DFT results

## copper silver sulfide (AgCuS) (No. 63)
DFT-HSE06 results
remark: relaxed again to a volume 8% larger than its try's
Heyd–Scuseria–Ernzerhof (HSE06) bulk modulus B: 41 GPa
elastic shear modulus μ at the HSE06 level: 15 GPa
E (HSE06): 39 GPa

## SrCa5P4 (No. 164), start: r²SCAN
G₀W₀@r²SCAN results
minimum over k of Ec(k) − Ev(k) in r2SCAN-based G0W0: 3.11 eV
energy of the minimum direct gap above Eg in r²SCAN-based G₀W₀: 0.32 eV

## ScZnAl (No. 63)
DFT-r2SCAN results
magnetic moment per atom: 0.0 μB/atom

## RbKMnCl5 (P4/nmm)
PBEsol+DMFT at 600 K, paramagnetic results
largest equal-time local moment ⟨m_z²⟩^(1/2) from dynamical mean-field theory (DMFT): 4.12 μ_B
max. long-lived local moment mz (DMFT, PM phase): 4.0 μ_B
PM-phase electronic gap within DMFT: 1.2 eV

## Sr4NiRe2O12 (R-3m)
r²SCAN+U results
formation enthalpy: -2.5 eV per atom

## BeC2O4 (No. 140)
r²SCAN+rVV10 results
shear modulus: 17 GPa
Young's modulus: 45 GPa

## Si4As2S11 (No. 5)
DFT-r2SCAN results
formation enthalpy: -0.6 eV per atom

## K8Pb (No. 139)
DFT-r2SCAN results
formation enthalpy: 0.0 eV per atom

## LiTaS2 (No. 187)
DFT-HSE06 results
computed band gap: 0.8 eV

## Bi2Po2Te (No. 166)
r²SCAN+D4 results
volume: 37 Å³/atom

## GePN3 (No. 4)
DFT-HSE06 results
computed Eg^dir: 5.51 eV

## cobalt phosphosulphide (CoPS) (No. 29)
DD-r²SCANH results
computed band gap: 1.8 eV
experimental value: CoPS (pyrite-type derivative, tetragonal): band gap = 0.4 eV (298 K)

## Ba2CuO2Cl (No. 160)
r²SCAN+rVV10 results
computed band gap: 2.6 eV

## LuP3O9 (R32)
DD-r²SCANH with spin-orbit coupling results
computed band gap: 11.1 eV

## BiAsO4 (C2/c)
DFT-r2SCAN results
volume: 11 Å³/atom
experimental value: BiAsO4 (P21/c): volume = 13.35 Å³/atom (diffraction)

## Bi2ThSbO4F5 (P21/m)
DFT-r2SCAN results
magnetic moment per atom: 0.0 μB/atom